Within PBEsol, Fe3PtNi8 (Pmmm) (+3% biaxial strain in the (100) plane) is found to have a volume of 11.3 Å³ per atom.
AgInCuSn (Pm) was studied in PBE, where its volume equals 21.1 Å³ per atom.
Within PBE, TiSnS4 (Imma) (+2% uniaxial strain along [100]) is found to have a volume of 22.7 Å³ per atom.
Within PBE, cubic AlOs2Ta (Fm-3m) is found to have a volume of 14.9 Å³ per atom.
In experiments on Ag2Na (Fd-3m), the volume is 20.72 Å³/atom (diffraction). Within PBE, cubic Ag2Na (Fd-3m) is found to have a volume of 21.5 Å³ per atom.
Within PBE, tetragonal Nb2SrCaO6 (P4/mmm) is found to have a volume of 13.1 Å³ per atom.
monoclinic ordered Hf0.5Zr0.5Cl4 (P2) (+1.5% equibiaxial strain in (001)) was studied in PET-OMAD-S+D3(BJ) (machine-learned potential), where its volume equals 26.1 Å³ per atom.
hexagonal VNb3Se6 (P6_322) was studied in PET-OMat-S (machine-learned potential), where its volume equals 20.4 Å³ per atom.
orthorhombic ordered NiGe0.5Si0.5 (Pmc2_1) was studied in LDA, where its volume equals 12.2 Å³ per atom.
Within PBEsol, Li2MnTa3O8 (R3m) is found to have a volume of 11.3 Å³ per atom.
Within MACE-MPA-0+D3(BJ) (machine-learned potential), Li2BiNbO6 (R-3) is found to have a volume of 11.6 Å³ per atom.
rhombohedral ordered HgSe0.5Te0.5 (R-3m) was studied in PBE, where its volume equals 26.7 Å³ per atom.